First-principles data

DFT-LDA gives trigonal ordered CdS0.25Se0.25Te0.5 [P3m1, trigonal] a volume of 28.8 Å³ per atom.
DFT-LDA predicts that BiMgO$_3$ [R-3, no. 148] (-1% biaxial strain in the (10-10) plane) has a volume of 13.3 Å³ per atom.
hybrid DFT (HSE06) predicts that WTa$_2$SiC$_4$ [P3m1, no. 156] (-0.8% biaxial strain in the (0001) plane) has a volume of 12.6 Å³ per atom.
DFT (r2SCAN) predicts that NaCsSe [P4/nmm, no. 129] has a volume of 33.7 Å³ per atom. In the lab, it shows a volume of 33.56 Å³/atom (diffraction).
OFR2 gives Ti$_6$Si$_2$As [P-62m, no. 189] a volume of 15.6 Å³ per atom.
DFT-LDA gives ZnSn$_2$PbSe$_2$S$_2$ [Cm, no. 8] a volume of 24.8 Å³ per atom.
DFT-LDA gives SnGe$_2$C [R3m, no. 160] (at 2 GPa) a volume of 18.0 Å³ per atom.
SevenNet-l3i5 (machine-learned potential) predicts that Ir$_3$Cr [Pm-3m, no. 221] has a volume of 14.0 Å³ per atom.
HSEsol gives Al$_3$B$_2$P$_3$As$_2$ [R3m, no. 160] (-1.5% biaxial strain in the (0001) plane) a volume of 17.0 Å³ per atom.
DFT (r2SCAN) gives ZnRb$_4$Sb$_2$ [R-3m, no. 166] a volume of 47.7 Å³ per atom.
DFT (PBEsol) predicts that Y$_3$Se$_2$SF$_3$ [R32, no. 155] has a volume of 17.3 Å³ per atom.
HSE03 gives Nb$_3$ZrC$_4$ [Cmmm, no. 65] a volume of 11.5 Å³ per atom.